Computed values

KMnSb in P4/nmm by LDA → largest spin moment on one atom 3.522 μB, magnetocrystalline anisotropy (positive for an easy axis) 0.153 meV/atom, magnetocrystalline anisotropy per volume (positive for an easy axis) 0.886 MJ/m³, orbital moment of the most magnetic element 0.055 μB; vs expt.: ordered moment 4 μB (for Mn, give or take 0.1, at 11 K, by neutron diffraction, on a powder)
NiAg5In4 in C2/m by rMS-RPBEl → density of states within about 0.2 eV of the Fermi level 0.424 states/eV per atom
La2Pt8NiPd in P6_3/mmc by HISS (remark: doubtful: it includes the strain energy of another functional's geometry) → energy relative to the P-6m2 order -0.040 meV/atom
Cs2Rb2KCuSb2 in R-3m, +2% biaxial strain in the (10-10) plane by GW (G0W0 from r²SCAN) → calculated band gap 1.48 eV
Nb4Ag in Fmmm by MACE-MPA-0 (machine-learned potential) (remark: without LO-TO splitting) → top optical phonon 186 cm-1
rock-salt uranium monobismuthide by PBEsol+SOC → net moment 1.15 μB/atom
As4GeS8 in F-43m, at 1.5 GPa by PBEsol → onset of strong absorption (10 per μm) 1.589 eV, reflectance at 589 nm 39.39 %, refractive index at 589 nm 4.272, extinction coefficient at 589 nm 0.631, refractive index at 193 nm 1.313, extinction coefficient at 193 nm 2.209
Ba2Au6In in Fm-3m by PET-MAD-S 1.6 (machine-learned potential) (remark: without LO-TO splitting) → top optical phonon 146 cm-1
CaRhFeGe2 in I-4m2 by AM05 → net moment 0.11 μB/atom
Nb3HfO8 in Pmmm by rSCAN (remark: doubtful: it includes the strain energy of another functional's geometry) → energy of formation -3.05 eV/atom
CoZrO3 in R-3 by MACE-MPA-0 (machine-learned potential) → lowest optical phonon at the zone centre (negative if imaginary) 132.2 cm⁻¹
Ni2CoAl4 in P4/mmm by PBEsol+DMFT → calculated band gap 0.00 eV
Ga3Al3N4Sb2 in P3m1 by r²SCAN-L → volume 16.2 Å³/atom
Cd4Pd2GaAl in P-6m2, +2.4% biaxial strain in the (0001) plane by r2SCAN → density of states within about 0.2 eV of the Fermi level 0.240 states/eV per atom, mean in-plane stress, positive in tension 4.523 GPa
ScInAl2N4 in Cmmm, at 1.5 GPa by HSE06 → volume 10.2 Å³/atom
ScSe4 in P4/mcc by r2SCAN → density of states within about 0.2 eV of the Fermi level 0.316 states/eV per atom, shear modulus (Hill average) 27.70 GPa, Young's modulus (Hill average) 67.95 GPa, elastic constant C11 98.64 GPa, elastic constant C12 29.41 GPa, elastic constant C13 11.90 GPa
Ca2RuCoSn4 in Amm2 by HSE06 → energy of formation -0.33 eV/atom
Rb2K2AgAuP2 in Pm by HSE06 → calculated band gap 1.71 eV
Sc4AgNi2Li in R-3m by BEEF-vdW → volume 17.9 Å³/atom
NiCuAl4 in P3m1 by WC → density of states within about 0.2 eV of the Fermi level 0.345 states/eV per atom
chalcopyrite CuBS2, -0.8% biaxial strain in the (100) plane by HSE06 → calculated smallest direct gap 2.711 eV, energy relative to the unstrained cell 1.133 meV/atom, mean in-plane stress, positive in tension -1.492 GPa; vs expt.: unstrained CuBS2 (I-42d): band gap 3.61 eV (powder, UV-Vis diffuse reflectance)
B2PN in I-42d by PBEsol → lowest optical phonon at the zone centre (negative if imaginary) 391.2 cm⁻¹, mean electronic relative permittivity 7.864, long-wavelength refractive index (mean over directions) 2.804, birefringence (extraordinary less ordinary index) -0.007
neptunium (Np) in P4/nmm by PBEsol+SOC (remark: doubtful: it includes the strain energy of another functional's geometry) → energy relative to the Pnma structure 84.99 meV/atom
ZnNbF6 in Fm-3m, -1% biaxial strain in the (001) plane by PET-MAD-S 1.6 (machine-learned potential) → energy relative to the unstrained cell 2.151 meV/atom, mean in-plane stress, positive in tension -2.291 GPa